Simulation summary

Compound; Space group; Case; lab value; Method; Remark; Result
C2Cl3N; P21/c; at 1.5 GPa; -; r2SCAN+D3(BJ); -; calculated energy gap 4.6 eV
monoclinic SnTe; P2_1/m; -; SnTe (Fm-3m): band gap 0.18 eV; r2SCAN+rVV10; doubtful: the gap is so narrow that the bands may be crossed or inverted; calculated energy gap 0.0 eV
trigonal InAlB2N4; P3m1; -; -; DFT-LDA; -; bulk modulus K 232 GPa
monoclinic Ag2SbF8; C2/m; -; -; rev-vdW-DF2; -; "lattice parameter a 9.633 Å; b 7.766 Å; unit-cell edge length c 4.475 Å; ρ 4.970 g/cc; average nearest-neighbor distance ⟨dNN⟩ 2.034 Å; lattice angle β of the conventional cell 102.3 degrees"
tetragonal KRb3Li4Te4; I4mm; (001) biaxial strain, ε = -1.5%; -; HSE06 hybrid DFT; -; "calculated Eg (direct) 3.140 eV; energy relative to the unstrained structure 1.639 meV per atom; mean in-plane stress σ∥ (positive = tensile) -0.557 GPa"
orthorhombic SnSi5C2; Pmm2; -; -; DFT (PBEsol); -; formation enthalpy 0.4 eV/atom
triclinic ZnAl3AsTe4; P1; -; -; DFT (PBEsol); -; V/N 28 Å3/atom
monoclinic CaCd2S3; C2/m; -; -; WC; -; CBM effective mass 0.42 m_0
rhombohedral Sc2BiS; R-3m; -; -; optB88-vdW; -; "electronic DOS in a window of about ±0.2 eV centered on the Fermi energy 0.577 states/eV per atom; average band velocity magnitude at EF 4.031 10⁵ m/s"
triclinic C3Se8; P-1; -; -; r2SCAN+rVV10; -; formation enthalpy 0.4 eV/atom
tetragonal MgAg2SnS4; P-42m; -; -; DFT (PBEsol); -; CBM effective mass 0.12 m_0
tetragonal WGeO4; P4/mmm; under an applied pressure of 12 GPa; -; DFT-LDA; -; electronic DOS in a window of about ±0.2 eV centered on the Fermi energy 0.495 states/eV per atom
trigonal Cd2HgSSe2; P-3m1; -; -; DFT (PBEsol); without LO-TO splitting; maximum zone-center phonon frequency (no LO-TO splitting) 215 cm⁻¹
rhombohedral Al3B2P3As2; R3m; -; -; r2SCAN meta-GGA; -; hole effective mass (harmonic mean over directions) 0.350 m_0
trigonal Ti2CN; P-3m1; -; -; DFT (PBEsol); -; calculated energy gap 0.0 eV
tetragonal Cs2CdGeTe4; I-42m; -; -; MACE-MPA-0 (machine-learned potential); -; bulk modulus K 13 GPa
monoclinic Cd2HgZnSe4; Pm; -; -; Stillinger-Weber (force field); without LO-TO splitting; maximum zone-center phonon frequency (no LO-TO splitting) 304 cm⁻¹
Ca2MnS3; C2/m; at 6 GPa; -; DFT (PBEsol); -; largest local spin magnetic moment μ_spin 4.099 μ_B
C6H4ClN3; P-1; at 1.5 GPa; -; B3PW91; -; calculated energy gap 4.1 eV
KLaSn2O6; P4/mmm; -1.2% uniaxial strain along [100]; -; SCAN; -; calculated Eg (direct) 2.858 eV
C42H24N16Se2; P-1; -; -; rVV10; -; formation enthalpy 0.1 eV/atom
triclinic Mg3Zn3S5Se; P1; uniaxial [100] strain of +1.2%; -; DFT (PBEsol); -; V/N 21 Å3/atom
C15 NbCr2; Fd-3m; -1% uniaxial strain along [110]; unstrained NbCr2 (Fd-3m): volume 14.13 Å³/atom (diffraction); DFT (PBEsol); -; V/N 13 Å3/atom
hexagonal TiSiC2; P6_3mc; -; -; DFT (PBEsol); doubtful; hole effective mass (harmonic mean over directions) 1.561 m_0
NiGe2; C2/m; -; -; DFT (PBEsol); -; bulk modulus K 121 GPa
tetragonal Ni2AgPb; I4/mmm; -; -; r2SCAN meta-GGA; -; "electronic DOS in a window of about ±0.4 eV centered on the Fermi energy 0.617 states/eV per atom; relative energy E_rel (reference: I4/mmm structure) 0.53 meV per atom"
hexagonal Zr3O; P6_322; under an applied pressure of 5 GPa; Zr3O (R-3c) at ambient pressure: volume 17.83 Å³/atom (diffraction); r2SCAN meta-GGA; -; V/N 17 Å3/atom
orthorhombic Sc3Pt2Ga; Immm; -; -; r2SCAN meta-GGA; -; calculated energy gap 0.0 eV
CuNi; Pmma; -; -; r2SCAN meta-GGA; -; V/N 11 Å3/atom
tetragonal LiHgPS4; I-4; -; -; DFT (PBEsol); -; CBM effective mass 0.43 m_0
cubic Ta7Ru; Im-3m; -; -; DFT (PBEsol); -; min. optical phonon freq. at Γ (imag. as negative) 88.96 cm⁻¹
bcc Fe; Im-3m; (110) biaxial strain, ε = +3%; -; MACE-MPA-0 (machine-learned potential); -; "energy relative to the unstrained structure 24.10 meV per atom; mean in-plane stress σ∥ (positive = tensile) 10.21 GPa"